Calculated properties

We ran DFT (r2SCAN) on beta-LiAl (under biaxial strain of +1% in the (001) plane) and found that its resistivity from phonons at 300 K (in the basal plane) is 34.05 μΩ cm, its resistivity from phonons at 300 K (along c) is 44.21 μΩ cm, its electron-phonon coupling constant λ is 0.223 and its electrons' mean free path at 300 K is 15.78 nm. When unstrained LiAl (NaTl type, Fd-3m) is measured, the resistivity is 10 μΩ cm (approximate value). We ran DFT-PBEsol on Y2C [R-3m] (-2% biaxial strain in the (0001) plane) and found that its resistivity from phonons at 300 K (in the basal plane) is 33.07 μΩ cm, its resistivity from phonons at 300 K (along c) is 82.25 μΩ cm, its electron-phonon coupling constant λ is 0.290 and its electrons' mean free path at 300 K is 4.821 nm. Experiment gives unstrained Y2C (R-3m) a resistivity of 217 μΩ cm (polycrystal, 300 K). We ran DFT-PBEsol on LiPd [P-6m2] (remark: doubtful) and found that its resistivity from phonons at 300 K (in the basal plane) is 2.760 μΩ cm and its electron-phonon coupling constant λ is 0.144. We ran DFT-PBEsol on TaW [P4/nmm] (4 + 4 superlattice) and found that its resistivity from phonons at 300 K (in the basal plane) is 8.486 μΩ cm, its resistivity from phonons at 300 K (along c) is 16.41 μΩ cm, its electron-phonon coupling constant λ is 0.415 and its electrons' mean free path at 300 K is 9.010 nm. We ran DFT (r2SCAN) on hcp Cd and found that its resistivity from phonons at 300 K (in the basal plane) is 8.816 μΩ cm, its resistivity from phonons at 300 K (along c) is 12.07 μΩ cm, its electron-phonon coupling constant λ is 0.541 and its electrons' mean free path at 300 K is 13.83 nm. Experiment gives it a resistivity of 6.87 μΩ cm (hcp, in the basal plane, 293 K), a resistivity of 7.79 μΩ cm (hcp, along c, 298 K) and an electron–phonon coupling constant of 0.38 (by McMillan's formula, inverted McMillan formula from Tc and the Debye temperature). When CsCl-type ScAg (+3% [001] uniaxial strain, lateral dimensions fixed) is calculated with DFT (r2SCAN), the resistivity from phonons at 300 K (in the basal plane) is 20.74 μΩ cm, the resistivity from phonons at 300 K (along c) is 20.94 μΩ cm, the electron-phonon coupling constant λ is 0.400 and the electrons' mean free path at 300 K is 5.064 nm. We ran DFT-PBEsol on RhRu [P3m1] (keeping the RhCu lattice) and found that its resistivity from phonons at 300 K (in the basal plane) is 5.974 μΩ cm, its resistivity from phonons at 300 K (along c) is 9.949 μΩ cm, its electron-phonon coupling constant λ is 0.387 and its electrons' mean free path at 300 K is 8.068 nm. When PdTe2 [P-3m1] is calculated with DFT-PBEsol, the resistivity from phonons at 300 K (in the basal plane) is 16.76 μΩ cm, the resistivity from phonons at 300 K (along c) is 20.56 μΩ cm, the electron-phonon coupling constant λ is 0.534 and the electrons' mean free path at 300 K is 8.122 nm. Experimentally, PdTe2 (P-3m1) has a resistivity of 44 μΩ cm (layered transition metal dichalcogenide, single crystal, in the basal plane, 295 K, four-point resistivity), a resistivity of 60 μΩ cm (CdI2 type, ceramic, 300 K, electrical resistivity) and an electron–phonon coupling constant of 0.59 (polycrystal, by McMillan's formula, McMillan formula with mu* = 0.13).